Computed values

| compound | space group | experiment | method | remark | formation enthalpy [eV atom⁻¹] |
|---|---|---|---|---|---|
| Cd4HgSTe4 | Cm | - | DFT-PBEsol | - | -0.4 |
| Zr2HgGa | No. 123 | - | DFT-PBEsol | - | -0.5 |
| CsVCl6 | No. 166 | - | MS-B86bl | - | -1.2 |
| Ni5AuAgIn5 | No. 8 | - | SevenNet-l3i5 (machine-learned potential) | - | -0.1 |
| ZrSnPt3Se10 | No. 156 | - | DFT-HSE06 | doubtful: it includes the strain energy of another functional's geometry | -0.7 |
| Sc3ZrNi2 | No. 123 | - | AM05 | doubtful: it includes the strain energy of another functional's geometry | -0.3 |
| Mg2Ir2Ga3 | C2/m | - | DFT (LDA) | doubtful: it includes the strain energy of another functional's geometry | -0.4 |
| CsCl-type uranium monobismuthide | - | UBi (Fm-3m): formation enthalpy = -117.2 kJ/mol (298.15 K, National Bureau of Standards selected thermochemical value) | rVV10 | - | 0.0 |